DFT results

Compound & Symmetry & Case & Theory & Result & experiment \\
\hline
Ni2SiO4 & Fd-3m & +1.6% biaxial strain in the (110) plane & TASK & largest atomic spin magnetic moment 1.688 Bohr magnetons & unstrained Ni2SiO4 (Pnma): ordered moment = 2.03 μB (for Ni, 2 K, neutron powder diffraction) \\
In$_{5}$Mg$_{3}$Pt$_{4}$ & P$\bar{4}$3m & - & GGA-PBEsol & ΔE$_{f}$ -0.54 eV per atom & - \\